Computed values

At the DFT-r2SCAN level, ScRuGe (scandium ruthenium germanide) (P-62m) (-2.4% biaxial strain parallel to (0001)) (remark: doubtful) shows an average DOS within approximately ±0.2 eV of the Fermi level of 0.347 states/eV per atom and an elastic strain energy of 15.92 meV atom⁻¹.
At the DFT-r2SCAN level, wurtzite BeO (P63mc) (+0.5% biaxial strain in the (0001) plane) shows an elastic strain energy of 0.560 meV atom⁻¹ and an avg. in-plane stress (+ = tension) of 2.671 GPa.
According to DFT-PBEsol, HfZrN (hafnium zirconium nitride) (Pm) has an average DOS within approximately ±0.4 eV of the Fermi level of 0.470 states/eV per atom.
According to PBEsol+D3, kyanite (Al2SiO5) (P-1) (at 1.5 GPa) has a CBM effective mass of 0.41 m₀.
At the GFN1-xTB (tight binding) level, PbSi5N8 (Pm) shows a Debye characteristic temperature from elastic data of 542.5 K.
According to rev-vdW-DF2, K (Im-3m) has a computed E_gap of 0.00 eV. Measurements on it find a band gap of 0 eV (a metal, no gap).
At the DFT-r2SCAN level, Y3GeN3O2 (Fmm2) (on the lattice of La3GeN3O2) (remark: doubtful: a control may not isolate what it is meant to, or may not be quite as described) shows a directional harmonic mean hole mass ⟨1/m_h*⟩⁻¹ of 1.692 m₀.
According to optB88-vdW, Pt4S3Se5 (P3m1) has a bulk modulus of 47 GPa.
According to DFT-PBE, wurtzite CdS has a V/N of 26.0 Å^3/atom. When it is measured, the volume is 25.12 Å³/atom (diffraction).
According to DFT-PBEsol, Hf3TaC4 (hafnium tantalum carbide) (P4/mmm) (remark: without LO-TO splitting) has an ω_max(Γ) of 666 cm^-1.
According to DFT-PBE, Sc2GaAlO6 (scandium gallium aluminum oxide) (Cm) has a computed E_gap of 3.71 eV.
According to DFT-PBE, CuAu-ordered Ga2PAs (P-4m2) (-1% biaxial strain in the (100) plane) has a V/N of 21.9 Å^3/atom.
At the DFT-PBE level, Sc3GaC (scandium gallium carbide) (Pm-3m) shows a polycrystalline P-wave velocity of 7.341 km s⁻¹, a v_t (polycrystal) of 4.632 km s⁻¹ and a Debye characteristic temperature from elastic data of 578.8 K.
At the r²SCAN+rVV10 level, SiGe (P-6m2) shows a computed minimum vertical band gap of 0.456 eV.
According to DFT-PBEsol, the Ag-In compound AgIn (P3m1) (+1.6% biaxial strain parallel to (0001)) has a computed E_gap of 0.00 eV.
According to DFT-PBEsol, SrLa2Sn3O9 (P-3m1) (at 5 GPa) has a V/N of 13.8 Å^3/atom.